DFT results

Within r2SCAN+D3, potassium peroxide (Cmce, #64) is found to have a calculated min. direct gap of 3.10 eV.

Within rVV10, RbBiGeS4 (P2_1/c, #14) is found to have a calculated min. direct gap of 1.74 eV.

LiSrBO3 (P21/c) was studied in r2SCANh, where its calculated min. direct gap equals 6.29 eV.

Within r2SCAN0, HgIn2S4 (Fd-3m) (on the r2SCAN structure) is found to have a calculated min. direct gap of 2.61 eV. Experiment gives it a smallest direct gap of 1.75 eV (optical reflection).

Within BLYP, KSb5S8 (Pc, #7) (remark: it relaxed far from the starting structure) is found to have a calculated min. direct gap of 1.74 eV. Experiment gives it an optical gap of 1.82 eV (crystalline).

Within QSGW, CaZn2P2 (P-3m1) (on the r2SCAN structure) is found to have a calculated min. direct gap of 2.36 eV.

Within rVV10, spinel CdSc2S4 is found to have a calculated min. direct gap of 0.93 eV. In the lab, it shows a band gap of 2.3 eV (spinel).

wüstite (iron(II) oxide) (geometry: r2SCAN+U) was studied in LC-ωPBE, where its calculated min. direct gap equals 8.56 eV.